Calculated properties

Crystal  Space group  Case  experiment  Functional  Remark  Result
SrCa3Pb6Ga2  R3m, no. 160  -  -  hybrid DFT (HSE06)  doubtful  density of states within about 0.4 eV of the Fermi level 0.438 states/eV per atom
SrTe  P6_3/mmc, no. 194  -  -  DFT-PBEsol  -  formation energy -1.7 eV per atom
AgAl  P2_13, no. 198  -  -  DFT (LDA)  -  density of states within about 0.2 eV of the Fermi level 0.209 states/eV per atom
Zn3CuO4  Pm-3m, no. 221  -  -  vdW-DF-C09  -  volume 10 Å³ per atom
Sr2BeN2  I4/mmm  -  -  r2SCAN+D4  -  volume 17 Å³ per atom
InGaAlP3  P3m1, no. 156  -  -  DFT-PBEsol  -  bulk modulus 78 GPa
BeZnS2  P-4m2, no. 115  -  -  DFT (r2SCAN)  -  mean electron effective mass 0.41 electron masses
CsKLiSb  R3m  -  -  N12-SX  -  calculated smallest direct gap 0.594 eV
InAl3Sb4  I-42m  -2% biaxial strain in the (100) plane  -  PET-OMAD-S (machine-learned potential)  -  energy relative to the unstrained cell 5.569 meV/atom; mean in-plane stress, positive in tension -1.483 GPa
Cu2Ga2S5  P-3m1, no. 164  at the lattice parameters of Mn2Ga2S5  -  PBEsol+DMFT  -  largest lasting moment of a d shell in the paramagnet 0.023 μB; largest instantaneous moment of a d shell 0.362 μB; mass enhancement of the quasiparticles 1.004
cubic LaFeO3  Pm-3m, no. 221  -  -  hybrid DFT (HSE06)  doubtful  calculated band gap 1.2 eV
B5P3AsSb  R3m, no. 160  -  -  hybrid DFT (HSE06)  -  calculated band gap 0.8 eV
Ta3Mo3Pt2  R32  -  -  SevenNet-l3i5 (machine-learned potential)  -  volume 17 Å³ per atom
GeC  R3m, no. 160  -  -  hybrid DFT (HSE06)  -  calculated smallest direct gap 4.326 eV
PbCdSe2  R3m  on the lattice of PbHgSe2  -  hybrid DFT (HSE06)  -  calculated smallest direct gap 1.814 eV
TiRu4  I4/m, no. 87  -  -  DFT-PBEsol  -  density of states within about 0.2 eV of the Fermi level 1.158 states/eV per atom; shear modulus (Hill average) 121.4 GPa; Young's modulus (Hill average) 317.9 GPa; elastic constant C11 411.8 GPa; elastic constant C12 209.1 GPa; elastic constant C13 212.0 GPa
TaCuAl  Imma  -  -  EAM (force field)  doubtful: it relaxed to a cell whose proportions differ from the given one's by over 8%  bulk modulus 122 GPa
TiNiPtAl  F-43m, no. 216  -  -  SCAN  -  density of states within about 0.2 eV of the Fermi level 0.763 states/eV per atom; mean Fermi velocity 3.224 10⁵ m/s
α-SnS  -  (100) plane strained biaxially by +3%, remaining dimensions unchanged  -  DFT (r2SCAN)  -  mean distance to the nearest neighbour 2.631 Å; shortest distance from Sn to its first shell of neighbours 2.631 Å; longest distance from Sn to its first shell of neighbours 2.667 Å
Ag2Au  I4/mmm, no. 139  +3% biaxial strain parallel to (001)  -  HLE17  -  density of states within about 0.2 eV of the Fermi level 0.236 states/eV per atom; mean Fermi velocity 12.67 10⁵ m/s
Y3N2  P-3m1, no. 164  -  -  DFT (r2SCAN)  -  density 5.314 g/cm³; mean distance to the nearest neighbour 2.395 Å; lattice constant a 3.493 Å; lattice constant c 8.714 Å; mean distance from the Y site to its first shell of neighbours 2.432 Å
Sn2TeS3  R-3m  -  -  PET-OMAD-S (machine-learned potential)  -  volume 25 Å³ per atom
BeZnTeS  Cm  -  -  DFT-PBEsol  -  formation energy -0.6 eV per atom
CrGeSTe  R-3m, no. 166  -  -  DFT-PBEsol  -  volume 20 Å³ per atom
GaBr  Cmcm, no. 63  -  -  rVV10  -  lattice constant a 3.940 Å; lattice constant b 12.90 Å; lattice constant c 4.740 Å; density 4.123 g/cm³; mean distance to the nearest neighbour 2.563 Å; mean distance from Br to its 2 nearest neighbours 2.613 Å
Cd4HgS2Se3  R3m, no. 160  -  -  hybrid DFT (HSE06)  -  calculated band gap 1.0 eV
Ga2AlN2P  P3m1, no. 156  +2% biaxial strain parallel to (11-20)  -  PET-OMAD-S (machine-learned potential)  -  volume 14 Å³ per atom
SbB3N4  P-4m2, no. 115  -  -  DFT-PBEsol  -  volume 8 Å³ per atom
BaSrPtGe  R3m, no. 160  -  -  DFT-PBEsol  -  lowest optical phonon at the zone centre (negative if imaginary) 66.37 cm⁻¹; resistivity from phonons at 300 K (in the basal plane) 43.28 μΩ cm; resistivity from phonons at 300 K (along c) 956.0 μΩ cm; electron-phonon coupling constant λ 0.274; electrons' mean free path at 300 K 9.452 nm
Rb2AlF6  P-3m1  on the lattice of K2AlF6  -  DFT-PBEsol  -  density of states within about 0.2 eV of the Fermi level 1.529 states/eV per atom
RbKPtF6  P312, no. 149  -  -  SevenNet-0 (machine-learned potential)  -  volume 21 Å³ per atom
rutile VO2  P4_2/mnm, no. 136  ε_[110] = +2%, uniaxial  unstrained VO2 (P42/mnm): volume 9.77 Å³/atom (diffraction)  BEEF-vdW  -  volume 10 Å³ per atom